First-principles data

At the DFT (r2SCAN) level, BiSbSTe2 in R3m shows a hole mass (harmonic mean over directions) of 0.326 m_e.

At the DFT-PBEsol level, rhombohedral Mg2TiSiO6 in R3 shows a hole mass (harmonic mean over directions) of 1.610 m_e.

According to DFT-PBE, cubic Pb2SnTiO6 in Fm-3m (-1.5% biaxial strain parallel to (001)) has a hole mass (harmonic mean over directions) of 0.463 m_e.

At the DFT (r2SCAN) level, LiO3Cl in Pnma shows a hole mass (harmonic mean over directions) of 2.328 m_e.

At the DFT (LDA) level, trigonal ZrSnCl6 in P-31m shows a hole mass (harmonic mean over directions) of 0.721 m_e.

At the RPBE level, α-Si3N4 (+1% biaxial strain parallel to (0001)) shows a hole mass (harmonic mean over directions) of 1.369 m_e.

According to DFT-PBEsol, YSc2AlN4 in I4/mmm (+2% uniaxial strain along [100]) (remark: doubtful: the gap is so narrow that the bands may be inverted) has a hole mass (harmonic mean over directions) of 0.380 m_e.

According to GLLB-SC, zircon-type BiVO4 (under uniaxial strain of +2.4% in the [110] direction) has a hole mass (harmonic mean over directions) of 0.909 m_e.

At the DFT-PBE level, monoclinic InGa4Al3N8 in Cm (+3% [001] uniaxial strain, lateral dimensions fixed) (remark: doubtful) shows a hole mass (harmonic mean over directions) of 0.612 m_e.

According to optB88-vdW, rhombohedral SbScSe2Te in R3m has a hole mass (harmonic mean over directions) of 0.483 m_e.

At the DFT-PBE level, a 2D slab of PbS shows a hole mass (harmonic mean over directions) of 0.177 m_e.

At the mBJ level, tetragonal Pb2ZrSnO6 in P4mm shows a hole mass (harmonic mean over directions) of 0.845 m_e.

According to mBJ, tetragonal GaZrTaO6 in P42nm (at 7.5 GPa) has a hole mass (harmonic mean over directions) of 2.101 m_e.

According to DFT-PBEsol, beta-NaS in P63/mmc (+3% biaxial strain parallel to (0001)) (remark: doubtful) has a hole mass (harmonic mean over directions) of 0.950 m_e.

At the DFT (r2SCAN) level, orthorhombic SnGe2SiO8 in Cmm2 shows a hole mass (harmonic mean over directions) of 1.381 m_e.

According to PBEsol+D3, α-CsPbBr3 has a hole mass (harmonic mean over directions) of 0.113 m_e, a shear modulus (Hill average) of 11.81 GPa, a Young's modulus (Hill average) of 30.80 GPa, an elastic constant C11 of 61.43 GPa and an elastic constant C12 of 8.54 GPa. As measured, CsPbBr3 (Pnma) has a hole mass of 0.26 m_e (angle-resolved photoelectron spectroscopy) and a Young's modulus of 15.8 GPa.

At the DFT-PBE level, monoclinic CrF2 in P21/c (remark: doubtful) shows a hole mass (harmonic mean over directions) of 8.532 m_e.

At the WC level, orthorhombic Sr2HfTiO6 in Amm2 (remark: doubtful) shows a hole mass (harmonic mean over directions) of 1.354 m_e.

According to DFT-PBEsol, rhombohedral In2O3 in R-3 (+1.8% [0001]/[11-20] shear strain) (remark: doubtful) has a hole mass (harmonic mean over directions) of 1.855 m_e.

At the GLLB-SC level, a 2D slab of PdTe2 (biaxially strained in plane by +2%) (remark: doubtful) shows a hole mass (harmonic mean over directions) of 0.788 m_e.

At the GLLB-SC level, monoclinic InSc3O6 in Pm (at 4 GPa) (remark: doubtful) shows a hole mass (harmonic mean over directions) of 1.701 m_e.

At the WC level, tetragonal Ca2ZrSnO6 in P4/mmm (remark: doubtful) shows a hole mass (harmonic mean over directions) of 1.415 m_e.

According to revTPSS, tetragonal Rb3NbSe4 in I-42m (at 1.5 GPa) has a hole mass (harmonic mean over directions) of 2.501 m_e.

At the SCAN level, a sheet of Bi2Te2Se shows a hole mass (harmonic mean over directions) of 0.307 m_e.

At the DFT-PBE level, chalcopyrite MgSiN2 (under uniaxial strain of -1% in the [001] direction) shows a hole mass (harmonic mean over directions) of 1.436 m_e.

At the DFT (LDA) level, CdSn2GeO4 in Cm (remark: doubtful) shows a hole mass (harmonic mean over directions) of 1.706 m_e.

At the DFT-PBEsol level, monoclinic In3Ga2Al3N8 in Pm shows a hole mass (harmonic mean over directions) of 0.449 m_e.

According to DFT-PBE, rhombohedral CaPbPt3O8 in R3m (remark: doubtful) has a hole mass (harmonic mean over directions) of 1.510 m_e.

According to revPBE, tetragonal ZrWO5 in I4mm (remark: doubtful) has a hole mass (harmonic mean over directions) of 1.635 m_e.

At the GFN1-xTB (tight binding) level, monoclinic HfTi3O8 in C2/m (+1.2% [001]/[010] shear strain) shows a hole mass (harmonic mean over directions) of 0.796 m_e, an energy relative to the unstrained cell of 0.392 meV/atom and a shear stress of 1.075 GPa.

According to DFT (r2SCAN), rhombohedral PbGe4Se3Te2 in R3m (+2.4% biaxial strain parallel to (0001)) has a hole mass (harmonic mean over directions) of 0.191 m_e, an energy relative to the unstrained cell of 7.662 meV/atom and a mean in-plane stress, positive in tension of 1.944 GPa.

At the r2SCAN+D3(BJ) level, wurtzite AlP in P63mc (cell parameters taken from GaP) shows a hole mass (harmonic mean over directions) of 0.452 m_e.